Within r2SCAN+rVV10, SnReS4 in Cm is found to have a lowest Γ-point phonon frequency excluding acoustic modes (imaginary reported as negative) of 78.13 1/cm.
Within DSH, PbFCl-type bismuth oxybromide is found to have a calculated lowest direct band-gap energy E<sub>dir</sub> of 3.796 eV. Experiment gives BiOBr (P4/nmm) a smallest direct gap of 3.0 eV (293 K, optical absorption).
AgHg2Ga in R3m was studied in DFT-LDA, where its electronic DOS in a window of about ±0.2 eV centered on the Fermi energy equals 0.287 states/eV per atom and its ⟨v<sub>F</sub>⟩ equals 9.370 10⁵ m/s.
Within PBEsol+D3(BJ), Ca4As2ClI in R-3m is found to have a mean atomic volume of 26.3 A^3/atom.
Within r2SCAN meta-GGA, 2H delafossite copper aluminum oxide ((11-20) biaxial strain, ε = -2.4%) (remark: without LO-TO splitting) is found to have a highest-frequency Γ mode without LO–TO splitting of 899 1/cm. Measurements on unstrained CuAlO2 (delafossite, R-3m) find a highest zone-centre phonon of 767 cm⁻¹ (powder, Raman spectroscopy).
Within HSE06 hybrid DFT, orthorhombic IrTa in Cmmm, #65 is found to have a lowest Γ-point phonon frequency excluding acoustic modes (imaginary reported as negative) of 46.90 1/cm.
HgBe3STe3 in Amm2 was studied in GGA-PBEsol, where its mean atomic volume equals 22.7 A^3/atom.
monoclinic Bi<sub>3</sub>Y<sub>3</sub>La<sub>3</sub>Te<sub>2</sub>Se in Cm, #8 was studied in r2SCAN meta-GGA (remark: without LO-TO splitting), where its highest-frequency Γ mode without LO–TO splitting equals 156 1/cm.
BaSrCaFeO6 in F-43m was studied in GGA-PBEsol, where its electronic DOS in a window of about ±0.2 eV centered on the Fermi energy equals 0.384 states/eV per atom, its spin polarization near E<sub>F</sub> equals -90.24 % and its largest atomic spin magnetic moment equals 2.205 Bohr magnetons.
YScC in P2/m was studied in r2SCAN meta-GGA, where its lowest Γ-point phonon frequency excluding acoustic modes (imaginary reported as negative) equals 123.2 1/cm.
Within GGA-PBEsol, rhombohedral ordered In<sub>0.125</sub>Ga<sub>0.375</sub>Al<sub>0.5</sub>P in R3m, #160 is found to have a lowest Γ-point phonon frequency excluding acoustic modes (imaginary reported as negative) of 37.40 1/cm, a mean high-frequency relative permittivity of 9.482 and an orientationally averaged refractive index in the long-wavelength limit of 3.079.
Within HSE06 hybrid DFT, trigonal Zn<sub>3</sub>Mg<sub>3</sub>S<sub>4</sub>Te<sub>2</sub> in P3m1, #156 is found to have an average electron effective mass of 0.21 m₀.